First-principles data

According to r²SCAN, BY (space group R$\bar{3}$m, #166) has a r2SCAN resistivity of a square wire of width 8 nm at 300 K, including any spin-orbit correction of 47.0 μΩ-cm, an electron Drude lifetime τ$_D$ at T = 300 K from r2SCAN, with spin–orbit correction if any of 6.6 fs, a phonon-limited electrical resistivity at 77 K from the Ziman formula of 5.55 μΩ-cm, a r2SCAN plasma energy including any spin-orbit correction of 4.16 eV, a relative increase in electron-phonon resistivity with temperature at 300 K in r²SCAN (spin-orbit correction included, if any) of 0.399 % per K and a r2SCAN electrical resistivity anisotropy ratio (max/min, including any SOC correction) of 1.53.

At the Boltzmann equation in the hybrid HSE06 level, chalcopyrite ZnSiAs2 (space group I-42d) shows an off-diagonal fraction κ$_{OD}$/κ$_L$ at 300 K from phonon Boltzmann transport at the HSE06 level of 0.75 %, a ratio of largest to smallest principal lattice thermal conductivity at 300 K from the phonon Boltzmann equation at the HSE06 level of 1.02, a lattice thermal conductivity along the least conductive direction at 300 K (BTE, HSE06) of 20.75 W/m·K, a phonon ⟨Γ/ω⟩ at 300 K (HSE06, BTE) of 0.48 %, an orientationally averaged κ$_{ph}$ at T = 300 K from the BTE with HSE06 force constants of 21.09 W/m·K and an average lattice thermal conductivity at 300 K for a grain size of 20 nm (HSE06) of 3.6 W/m·K. Experiment gives ZnSiAs2 (I-42d) a thermal conductivity of 14 W/(m K) (298 K).

According to r2SCAN, with independent particles, C$_3$Ho$_2$Re$_2$ (space group C2/m, #12) has an imaginary part of the film's refractive index at 193 nm of 2.07, an optical constant n of the film at a wavelength of 193 nm of 1.97 and a thickness giving an optical density (OD) of 3 at a wavelength of 193 nm of 51 nm.

According to r²SCAN, NScTi$_2$ (space group Cmmm, #65) has a shear elastic modulus of 74 GPa and a Young's modulus E of 187 GPa.

According to an optimally tuned hybrid (PBE-based, with a spin-orbit correction), AlAsSeZn (space group R3m, #160) has a theoretical smallest vertical gap minus fundamental gap at the optimally tuned hybrid level of 0.00 eV.

According to r2SCAN+U, a Cs$_2$F$_6$MoTl(110) slab (space group Fm$\bar{3}$m, #225) has a surface energy per unit area of 0.3 J m⁻².

At the r²SCAN level, dysprosium dialuminide (space group Fd$\bar{3}$m, #227) shows a volume of 20 Å3/atom.

According to r2SCAN+U, O$_6$Sc$_3$V (space group R$\bar{3}$, #148) (remark: without LO-TO splitting) has a highest Γ-point phonon frequency of 697 cm⁻¹.

According to r2SCAN+rVV10, defect chalcopyrite Al$_2$CdTe$_4$ has a theoretical energy band gap of 2.2 eV.

At the r2SCAN+rVV10 level, LaCuTeS (space group P21/c) shows a calculated density of 6.45 g cm⁻³, a ΔE vs. competing phases of -26 meV/atom and a cohesion energy of 4.98 eV/atom.

According to r2SCAN+rVV10, Magnéli phase O$_9$V$_5$ has a volume of 10 Å3/atom. As measured, it has a volume of 9.99 Å³/atom (diffraction).

According to Boltzmann equation in r2SCAN, Cu2AlBSe4 (space group I-4) has a coherence fraction κ$_C$/(κ$_P$ + κ$_C$) at 300 K from r2SCAN BTE calculations of 2.58 %, a lattice thermal conductivity anisotropy ratio κ$_{max}$/κ$_{min}$ at 300 K (BTE, r2SCAN) of 1.10, a κ$_{lat}$ along the lowest-conductivity axis (T = 300 K, BTE, r²SCAN) of 4.87 W/m·K, a mean phonon Γ/ω at 300 K (r2SCAN BTE) of 1.96 % and an average κ$_L$ at 300 K (BTE, r2SCAN) of 5.04 W/m·K.

According to r2SCAN, with a whole hole, Cu$_2$F$_2$H$_3$KO$_8$P$_2$ (space group C2/m, #12) has an O K-edge XANES first-peak cross section (full core hole) of 1.281 Mb, a full-core-hole first-peak position in O 1s XAS of 535.9 eV, a first-inflection energy of the oxygen K absorption edge with a full 1s core hole of 534.9 eV and a position of the oxygen K-edge absorption maximum in the full core-hole (FCH) approximation of 535.9 eV.

According to r2SCAN+rVV10, Ag$_2$SbSe$_3$ (space group C2/m, #12) has a volume of 28 Å3/atom.

According to r²SCAN, Sr2SeS (space group R-3m) has a shear elastic modulus of 32 GPa and a Young's modulus E of 79 GPa.

At the r2SCAN+rVV10 level, Zr2Fe3Ni4 (space group C2/m) (remark: the magnetic order is undecided) shows a total magnetic moment per atom of 0.9 Bohr magnetons per atom.